Calculated properties

InAl2P3 in Imm2, under 4 GPa
functional: DFT (r2SCAN)
remark: without LO-TO splitting
top zone-centre optical mode: 472 1/cm

RbCu2VS4 in Ama2, shear strain of +6.75% between the [100] and [010] directions
functional: DFT-PBEsol
remark: without LO-TO splitting
top zone-centre optical mode: 484 1/cm

CaZn4S5 in I-4m2
functional: DFT (LDA)
remark: without LO-TO splitting
top zone-centre optical mode: 381 1/cm

Ba2Zn2Sb2O in P63/mmc
functional: DFT (r2SCAN)
remark: without LO-TO splitting
top zone-centre optical mode: 508 1/cm

Ca3NbSn2O9 in P-3m1
functional: DFT (r2SCAN)
remark: without LO-TO splitting
top zone-centre optical mode: 857 1/cm

Hf2CrN in Immm, on the lattice of Hf2TiN
functional: DFT-PBEsol
remark: without LO-TO splitting
top zone-centre optical mode: 565 1/cm

Cu2Al in I4/mmm
functional: SevenNet-0 (machine-learned potential)
remark: without LO-TO splitting
top zone-centre optical mode: 278 1/cm

La2Pd2O5 in P42/m, +1.5% shear strain between [001] and [110]
functional: DFT-PBEsol
remark: without LO-TO splitting
top zone-centre optical mode: 556 1/cm

B2PAs in Pmc21, +2.4% (001) biaxial strain
functional: hybrid DFT (HSE06)
remark: without LO-TO splitting
top zone-centre optical mode: 773 1/cm

MgAgAs-type TiPtGe, uniaxially strained by +1% along [001]
functional: DFT-PBEsol
remark: without LO-TO splitting
top zone-centre optical mode: 248 1/cm

La2Ag2O5 in C2/m, -4.5% (100) biaxial strain
functional: DFT (r2SCAN)
remark: without LO-TO splitting
top zone-centre optical mode: 650 1/cm

Rb2TlI3 in Immm, +0.75% (001) biaxial strain
functional: hybrid DFT (HSE06)
remark: without LO-TO splitting
top zone-centre optical mode: 75 1/cm

CuRhPt2Al4 in P4mm
functional: PET-OMat-S (machine-learned potential)
remark: without LO-TO splitting
top zone-centre optical mode: 359 1/cm

Rh2Ga2Ge in P-3m1, constrained to the Co2Ga2Ge lattice
functional: SevenNet-0 (machine-learned potential)
remark: without LO-TO splitting
top zone-centre optical mode: 334 1/cm

LiHg2BSe4 in I-4
functional: DFT (r2SCAN)
remark: without LO-TO splitting
top zone-centre optical mode: 559 1/cm

Cs2TiF4Cl2 in C2/m
functional: DFT-PBEsol
remark: without LO-TO splitting
top zone-centre optical mode: 585 1/cm

SrCu2Zn in R-3m
functional: DFT (r2SCAN)
remark: without LO-TO splitting
top zone-centre optical mode: 219 1/cm

double perovskite Sr2AlTaO6, uniaxially strained by -1.2% along [001]
functional: DFT-PBEsol
remark: without LO-TO splitting
top zone-centre optical mode: 868 1/cm

TiPt2Ga in P63/mmc
functional: hybrid DFT (HSE06)
remark: without LO-TO splitting
top zone-centre optical mode: 247 1/cm

Li2LaGaO4 in I-42m, on the lattice of Li2LaAlO4
functional: r²SCAN+D3(BJ)-ATM
remark: without LO-TO splitting
top zone-centre optical mode: 648 1/cm

Nb2Ti3Mn in R-3m
functional: DFT (r2SCAN)
remark: without LO-TO splitting
top zone-centre optical mode: 344 1/cm

1T-NbTe2 in P-3m1, uniaxially strained by +0.75% along [11-20]
functional: HSE06+D3(BJ)
remark: without LO-TO splitting
top zone-centre optical mode: 282 1/cm
expt.: unstrained NbTe2 (monoclinic distorted 1T, C2/m): highest zone-centre phonon 254.1 cm⁻¹ (Raman spectroscopy)

TaNi in P4/nmm
functional: EAM (force field)
remark: without LO-TO splitting
top zone-centre optical mode: 232 1/cm

Fr2GeCl4 in I4/mmm
functional: HISS
remark: without LO-TO splitting
top zone-centre optical mode: 188 1/cm

Be2Zn3CdSe2Te4 in C2, uniaxially strained by +2% along [100]
functional: DFT-PBEsol
remark: without LO-TO splitting
top zone-centre optical mode: 462 1/cm

NiGaSn in F-43m
functional: SevenNet-l3i5 (machine-learned potential)
remark: without LO-TO splitting
top zone-centre optical mode: 173 1/cm

BaCu2P4 in Fddd, on the lattice of BaAu2P4
functional: hybrid DFT (HSE06)
remark: without LO-TO splitting
top zone-centre optical mode: 454 1/cm

Y6In2GaP3 in C2/m, (010) in-plane biaxial strain of +1%, no out-of-plane cell relaxation
functional: PET-OMat-S (machine-learned potential)
remark: without LO-TO splitting
top zone-centre optical mode: 299 1/cm

BaZrF6 in Cmme, +1.5% biaxial strain in the (001) plane
functional: hybrid DFT (HSE06)
remark: without LO-TO splitting
top zone-centre optical mode: 556 1/cm

MoB2 in P63/mmc, constrained to the CrB2 lattice
functional: DFT-PBEsol
remark: without LO-TO splitting
top zone-centre optical mode: 1091 1/cm

Li3H3P2 in Pm
functional: DFT (r2SCAN)
remark: without LO-TO splitting
top zone-centre optical mode: 2346 1/cm

Mg2BeHgZn2Te6 in C2, +4.5% shear strain between [100] and [010]
functional: DFT-PBEsol
remark: without LO-TO splitting
top zone-centre optical mode: 443 1/cm